Calculated properties

Q: What does r2SCAN+U give for Cs2RbPu3F12 (R-3m)?
A: The site moments (Pu) is 4.31 μB.

Q: What does DFT (r2SCAN) give for In3Rh2TiZr2 (Amm2, orthorhombic)?
A: The reflectance (450 nm) is 53 %, the reflectance (550 nm) is 55 %, the reflectance (633 nm) is 58 % and the reflectance (650 nm) is 59 %.

Task: estimate the DFT (r2SCAN) result for Au8PdY2 (Immm, orthorhombic).
Answer: mean Bader charge (Y) 1.87 e, mean Bader charge (Pd) 0.03 e and mean Bader charge (Au) -0.47 e

Q: What does DFT (r2SCAN) give for YSi3 (I4/mmm, tetragonal)?
A: The interband ε2 (3 eV) is 25 and the interband ε2 (5 eV) is 8.7.

Task: estimate the DFT (r2SCAN) result for Ga12Pt7Sr2 (P-6, hexagonal).
Answer: calculated band gap with spin-orbit coupling 0.00 eV

Task: estimate the r2SCAN+rVV10 shifted to the HSE06 gap result for CdTl2GeBr6 (R3, rhombohedral).
Answer: refractive index at 589 nm (across c) 2.45 and refractive index at 589 nm (along c) 2.40

Q: What does r2SCAN+U give for VNbO4 (C2/c, monoclinic)?
A: The mean electron effective mass is 3.30 electron masses.

Q: What does DFT (r2SCAN) give for NiAl3 (P42/n)?
A: The formation energy is -0.37 eV per atom.
Experiment gives NiAl3 (ε, Pnma) a formation enthalpy of -150.7 kJ/mol.

Q: What does DFT (r2SCAN) give for CoPd5As (P4/mmm)?
A: The resistivity times mean free path along worst axis is 16.4 ×10⁻¹⁶ Ω m² and the spin polarisation of current is 38 %.

Q: What does DFT (r2SCAN) give for Au5PdMn2 (Pbam, orthorhombic)?
A: The formation energy is -0.27 eV per atom.

Task: estimate the DFT (r2SCAN) result for Sn2CuSr (Cmcm, orthorhombic).
Answer: permittivity at 633 nm (ε1) 2.0 and permittivity at 633 nm (ε2) 16

Task: estimate the r2SCAN+rVV10 shifted to the HSE06 gap result for Ca2GeBr6 (P-31m, trigonal).
Answer: refractive index at 589 nm (across c) 2.09 and refractive index at 589 nm (along c) 2.02

Task: estimate the r2SCAN+U result for VCaBaF6 (P-31c, trigonal).
Answer: elastic constant (C11) 82.4 GPa, elastic constant (C12) 51.5 GPa, elastic constant (C13) 48.9 GPa, elastic constant (C33) 62.1 GPa, elastic constant (C44) 30.0 GPa and elastic constant (C15) 7.5 GPa

Task: estimate the r2SCAN+rVV10 result for In3Tl2RbCl6 (C2/m, monoclinic).
Answer: calculated least direct gap with spin-orbit coupling 2.30 eV

Q: What does DFT (r2SCAN) give for BaCaBiSbO6 (P222)?
A: The volume is 14.8 Å³ per atom.

Q: What does DFT (r2SCAN) give for Bi4Pd4Zr3 (Pm, monoclinic)?
A: The states at Fermi level with spin-orbit coupling is 0.30 per eV per atom.

Q: What does DFT (r2SCAN) give for Al2FeMgLa (P4/mmm, tetragonal)?
A: The field gradient's asymmetry (Fe) is 0.00, the field gradient Vzz (Al) is -4.51 ×10²¹ V/m², the field gradient's asymmetry (Al) is 0.39, the quadrupole coupling size (Al) is 16.0 MHz and the highest NQR line (Al) is 4.67 MHz.

Task: estimate the r2SCAN+U result for NiNaHP2O7 (P-1, triclinic).
Answer: mean spins with what they induce (Ni) 2 μB

Task: estimate the DFT (r2SCAN) result for NaHfO(AsO4) (C2/c).
Answer: electrons per atom (filled shells, Hf 5d) 1.7, band centre from the valence band top (filled shells, Hf 5d) -3.19 eV, electrons per atom (filled shells, As 4s) 0.5, band centre from the valence band top (filled shells, As 4s) -8.90 eV, electrons per atom (filled shells, As 4p) 1.2 and band centre from the valence band top (filled shells, As 4p) -5.36 eV

Task: estimate the DFT (r2SCAN) result for Mg2RhSi (P63/mmc).
Answer: formation energy -0.58 eV per atom

Task: estimate the DFT (r2SCAN) result for tricalcium magnesium disilicate (C2/c, monoclinic).
Answer: volume 11.7 Å³ per atom
As measured, Ca3MgSi2O8 (C2/c) has a volume of 11.76 Å³/atom (293 K, diffraction).

Task: estimate the r2SCAN+rVV10 result for BiInCa2Sb (P21/m, monoclinic).
Answer: states at the Fermi level 0.18 per eV per atom

Task: estimate the hybrid DFT (HSE06) result for CsLaMgI6 (P312).
Answer: calculated band gap 4.20 eV

Q: What does r2SCAN+U+rVV10 shifted to the HSE06 gap give for MnHg2Cs3Cl9 (R-3m, rhombohedral)?
A: The refractive index at 589 nm (across c) is 1.94 and the refractive index at 589 nm (along c) is 1.92.

Q: What does DFT (r2SCAN) give for gallium metaphosphate (Cc, monoclinic)?
A: The field gradient Vzz (Ga) is 0.69 ×10²¹ V/m², the field gradient's asymmetry (Ga) is 0.99, the quadrupole coupling size (Ga) is 2.84 MHz and the highest NQR line (Ga) is 1.63 MHz.

Q: What does DFT (r2SCAN) give for TiHf3N4 (R-3m, rhombohedral)?
A: The shear modulus is 175 GPa, the Young's modulus is 434 GPa, the Poisson ratio is 0.24, the density is 12 g/cm³, the hydrostatic bulk modulus is 277 GPa and the universal anisotropy index is 0.31.

Q: What does r2SCAN+rVV10 give for Er2Na3SbTe6 (C2/m, monoclinic)?
A: The hole mass (at 6° from a) is 0.57 m_e, the hole mass (along b) is 0.85 m_e and the hole mass (at 6° from the normal to the ab plane) is 3.1 m_e.

Q: What does r2SCAN+rVV10 give for TlRb2Cl3 (Immm, orthorhombic)?
A: The electron density of states mass is 2.0 m_e, the effective density of conduction states at 300 K is 6.9e+19 per cm³, the distance to the next conduction band is 0.07 eV, the hole mass is 1.2 m_e, the hole density of states mass is 7.6 m_e and the effective density of valence states at 300 K is 5.2e+20 per cm³.

Task: estimate the DFT (r2SCAN) result for InCuZr4C2 (P-6m2, hexagonal).
Answer: mean Bader basin volume (Zr) 14.2 Å³, mean Bader basin volume (Cu) 21.8 Å³, mean Bader basin volume (In) 29.1 Å³ and mean Bader basin volume (C) 14.8 Å³

Task: estimate the DFT (r2SCAN) result for ZnIr4La2P3 (P-4m2, tetragonal).
Answer: states at Fermi level with spin-orbit coupling 0.44 per eV per atom and cohesive energy with spin-orbit coupling 5.47 eV/atom

Task: estimate the hybrid DFT (HSE06) result for Os2NiSr3O9 (P-3m1, trigonal).
Answer: calculated least direct gap 2.40 eV

Task: estimate the DFT (r2SCAN) result for BiPd4Mg (C2/m, monoclinic).
Answer: elastic constant (C46) -2.2 GPa